r2SCAN gives the point defect Sᵢ⁰ in Ga1 In1 S3 in R3c (30-atom supercell) a calculated widest gap near the Fermi level of 0.528 eV and a calculated gap between filled and empty levels of 0.528 eV. In experiments on undoped Ga1 In1 S3 (P61), the band gap is 2.73 eV (imaging spectroscopic ellipsometry). SevenNet-l3i5+D3(BJ) (machine-learned potential) predicts that the point defect Liᵢ⁰ in Ba4 O10 Pt1 Ti2 in Cmce (34-atom cell, chemical potentials of the pure elements) has a defect formation energy of -0.92 eV. HSE06+D3(BJ) predicts that the (11-20) surface of InGaPSb in R3m (8.5 Å film) has a calculated band gap of 1.58 eV. PBEsol+D3(BJ) gives the (112̄0) surface plane of Mg1 S5 Zn4 in R3m (5.7 Å thick film) an ionization energy of 5.99 eV. LDA predicts that S3 Se1 Zn4 in Cm has a calculated smallest direct gap of 1.633 eV. LDA predicts that Al1 In1 P1 Sb1 in R3m has a density of states within about 0.2 eV of the Fermi level of 0.083 states/eV per atom. MACE-MPA-0+D3(BJ) (machine-learned potential) predicts that the point defect Br_I⁰ (site 1 of 3) in Bi2 Br1 I5 in Cm (24-atom cell, chemical potentials of the pure elements) has a defect formation energy of -0.28 eV. HSE06@PBE gives the (010) surface of PbSn3O8 in Cmmm (10.3 Å film) an electron affinity of 7.03 eV. HSE03 predicts that O7 Sc2 Si1 Ti1 in Cm has a calculated band gap of 5.67 eV. r2SCAN predicts that the point defect V_Sc⁰ in Al1 Cu2 O4 Sc1 in P3̄m1 (32-atom supercell) has a mean outward shift of the defect site's first shell of neighbours of 0.131 Å and a largest shift of a host atom of 0.172 Å. HSE06@PBE gives the point defect Hg_Zn in Ba2 Sb2 Zn1 in C2/c (1/6 substitution) a calculated widest gap near the Fermi level of 0.618 eV and a calculated gap between filled and empty levels of 0.618 eV. PBE gives Cd1 O3 Zn2 in P3m1 (remark: doubtful: the gap is so narrow that the bands may be crossed or inverted) a calculated smallest direct gap of 0.081 eV. PBEsol gives the point defect Csᵢ⁰ in B3 C5 Cs1 in Amm2 (36-atom supercell) a largest shift of a host atom of 1.183 Å. LDA predicts that the (110) surface plane of Co1 Mn1 Ni2 in Pmmm (7.9 Å thick film) (remark: not the ground state) has a surface energy of 2.64 J/m2. PET-OMat-S (machine-learned potential) predicts that Mn substituting for Fe in VFe2Al in Fm-3m (1 in 16) has a substitution energy of 0.21 eV. PBE predicts that Ag2 Li1 Na1 O2 in C2/c has a bulk modulus of 54 GPa. PBE predicts that the (0001) surface plane of C40 tungsten disilicide (6.6 Å thick film) has a surface energy of 1.99 J/m2. PBE predicts that the point defect B_C in a sheet of C (carbon) (12.5% B substitution) has a work function of 5.42 eV. vdW-DF gives a nanosheet of CdI2-type nickel dioxide (number of layers: 2) an electron affinity of 7.38 eV. r2SCAN+rVV10 gives a neutral Ca interstitial in CaI2 in Pnnm (24-atom cell, Ca-rich) (remark: doubtful: it includes the strain energy of another functional's geometry) a defect formation energy of 1.29 eV. PBEsol gives the (100) surface plane of TiSe (titanium monoselenide) in Pnma (12.8 Å thick film) a mean distance to the nearest neighbour of 2.537 Å, a distance between the film's outermost nuclei of 12.49 Å and a shortest distance between two atoms of 2.500 Å. MS2 gives Be2 Ga1 Ti3 in P3̄m1 a density of states within about 0.4 eV of the Fermi level of 0.617 states/eV per atom. HSE06@PBE predicts that the (100) surface plane of scrutinyite-type tin dioxide (4.8 Å thick film) has an ionization energy of 9.20 eV. Experiment gives SnO2 (rutile, P42/mnm) an ionisation energy of 8.5 eV. PET-MAD-S 1.6 (machine-learned potential) predicts that the (11-20) surface of KSr2AsI2 in P-6m2 (9.0 Å film) has a surface energy of 0.42 J/m2. PET-OMAD-S (machine-learned potential) gives the (101̄0) surface plane of delafossite CuRhO₂ in R3̄m (5.3 Å thick film) a surface energy of 1.62 J/m2. r2SCAN gives the (010) surface of HfTaNbC3 in Imm2 (9.0 Å film) a density of states within about 0.2 eV of the Fermi level of 0.218 states/eV per atom. PBE predicts that the point defect V_Pd⁰ in Au1 Pd1 in R3̄m (gold-rich, 32 atoms/cell) (remark: doubtful: it includes the strain energy of another functional's geometry) has a defect formation energy of 0.94 eV. PBE gives the point defect V_Cd⁰ in Cd2 Mg1 O2 S2 Zn1 in Amm2 (32-atom supercell) a calculated widest gap near the Fermi level of 1.353 eV and a calculated gap between filled and empty levels of 0.000 eV. r2SCAN predicts that Ru2Rh in Cmcm has a density of states within about 0.2 eV of the Fermi level of 0.793 states/eV per atom. PBE predicts that the (112̄0) surface plane of C1 O1 Ta1 W1 in P3m1 (4.5 Å thick film) has a mean distance to the nearest neighbour of 1.967 Å, a distance between the film's outermost nuclei of 4.755 Å and a shortest distance between two atoms of 1.927 Å. PBEsol predicts that the point defect Hf_Zr in Mo1 N2 Zr1 in P6̄m2 (11.1% Hf substitution) has a density of states within about 0.4 eV of the Fermi level of 0.523 states/eV per atom. HSE06@PBE gives the (112̄0) surface plane of Ba1 H1 Si1 Tl1 in P3m1 (4.5 Å thick film) a calculated band gap of 0.63 eV.